DFT results

## Zn2SnGeP4 (I-4)
strained cells' levels (r²SCAN, without spin-orbit coupling) results
deformation potential constant for holes: 1.9 eV

## ZnInAsSe (R3m)
AMSET without the carriers' screening of phonons (r²SCAN's bands fitted to HSE06's, with spin-orbit coupling) results
polar optical phonon (POP) fraction of intrinsic hole scattering at 600 K: 92 %
p-type power factor anisotropy at 600 K (AMSET, best-axis peak over worst-axis value at the same doping): 7.5
maximum p-type power factor along the best axis at 600 K from AMSET: 15.3 μW/(cm K²)
electrical conductivity σ computed with AMSET for 10¹⁹ cm⁻³ hole doping at 600 K: 62 S/cm
μh (p = 10¹⁹ cm⁻³, 600 K, AMSET): 39 cm2/V·s

## HfTaC2 (R-3m)
r²SCAN+rVV10 results
current spin polarisation (positive for majority spin): 0.00 %
root mean square Fermi velocity: 8.33 10⁵ m/s
lowest plasma frequency ωp along any direction: 6.32 eV
resistivity × mean free path (ρλ): 10.2 10⁻¹⁶ Ω m²
ρλ along the best axis: 9.5 10⁻¹⁶ Ω m²
product of bulk resistivity and mean free path along the least favourable axis: 10.6 10⁻¹⁶ Ω m²

## Mg3ZnO4 (Pm-3m)
a model fitted to full electron-phonon transport (PBEsol, on bands fitted to HSE06's) results
peak directionally averaged thermoelectric power factor for electrons, predicted by a model fit to full matrix elements: 5.6 μW/(cm K²)

## ZrNbTc (I4mm)
PBEsol results
line resistivity at 8 nm linewidth and 300 K (square cross-section): 16.9 μΩ cm

## Gd3CuO6 (P-1)
r²SCAN+U with the gap of HSE06, with independent particles results
k (film, λ = 248 nm): 0.28
248 nm refractive index (RI) of the film: 2.09

## Ag2GaAlS4 (I-4)
Boltzmann equation in r²SCAN results
wave-like tunneling fraction of the lattice thermal conductivity at 300 K from the Boltzmann transport equation with r2SCAN: 12.89 %
κL anisotropy (max/min) at 300 K from the r²SCAN phonon BTE: 1.28
smallest principal value of the lattice thermal conductivity tensor at 300 K from the Boltzmann transport equation with r²SCAN: 0.82 W m⁻¹ K⁻¹
r2SCAN Boltzmann-equation mean phonon linewidth relative to frequency at 300 K: 3.79 %
orientationally averaged κ_lat at 300 K from r2SCAN: 0.965 W m⁻¹ K⁻¹

## Ba2Ge2Te5 (Pna2_1)
HSE06 results
cell volume per atom: 35.1 A^3/atom

## Sc2PtGe (Amm2)
r2SCAN results
crystal density: 7.85 g/cm^3
energy relative to competing phases: 16 meV per atom
cohesive energy of the solid: 5.53 eV/atom
N(EF): 0.39 per eV per atom

## Ti2Pd3 (Cmcm)
PBEsol results
shear modulus: 47 GPa
modulus of elasticity: 130 GPa

## Mn2RhGe3 (Cmmm)
r2SCAN results
magnetic moment per atom: 0.00 Bohr magnetons per atom

## ScZr2In (I4/mmm)
r2SCAN results
median-to-maximum ratio of the plasma frequencies along the three principal axes: 1
total solar absorptance of a smooth, flat surface: 41 %
T_vis (daylight, 200 nm thick film): 0.00 %
quasi-static Q_LSPR (−ε1/ε2) at 555 nm: 0.13
power reflection coefficient at 555 nm: 55 %
reflectivity difference ΔR between polarisations at λ = 555 nm: 9 points

## Cs2Ag2F5 (Imma)
r²SCAN+rVV10 results
cell volume per atom: 19.0 A^3/atom

## KLi3TiO4 (P-1)
r2SCAN results
crystal density: 2.71 g/cm^3
energy relative to competing phases: -29 meV per atom
cohesive energy of the solid: 4.94 eV/atom

## Mg2IrSn (P6_3/mmc)
r2SCAN results
shear modulus: 49 GPa
modulus of elasticity: 127 GPa

## Y3Zr2N4 (C2/m), (001) surface
r2SCAN results
E_surf: 1.91 J/m2

## Tl6Te3S (C2/m), (310) surface
r²SCAN+rVV10 results
E_surf: 0.31 J/m2

## CaC2-type barium peroxide
r²SCANh, of the electrons alone, at long wavelengths results
birefringence magnitude: 0.073
optical index n: 1.804
experiment: refractive index 1.85 (at 589 nm, greatest principal value)

## AgZnGaSe3 (Cm)
DD-r²SCANH with spin-orbit coupling results
lowest direct band-to-band transition energy minus band gap in DD-r2SCANH: 0.02 eV

## indium titanate (In2TiO5) (Pnma), carriers: electrons
HSE06 results
effective mass m* of electrons along the axis of smallest mass from the HSE06 hybrid functional: 0.30 m0
maximum eigenvalue of the electron effective mass tensor at the HSE06 level: 0.36 m0
assured HSE06 electron DOS effective mass: 0.32 m0
electron complexity factor (HSE06): 1
assured Fermi surface complexity factor for electrons from HSE06: 1
smallest HSE06 direct gap between the first and second conduction bands near the band edge: 0.79 eV

## barium metaniobate (BaNb2O6) (Pbam)
HSE06 results
cell volume per atom: 13.8 A^3/atom
experiment: BaNb2O6 (P21/c): volume 13.86 Å³/atom (diffraction)

## HfTa2Se6 (C2/m)
r2SCAN results
formation energy from the elements: -1.10 eV/atom

## (110) La3Al5O12 garnet surface
r2SCAN results
remark: may be polar
E_surf: 1.80 J/m2

## Nd2CoAl4Ge2 (I4/mmm)
r2SCAN results
cell volume per atom: 19.3 A^3/atom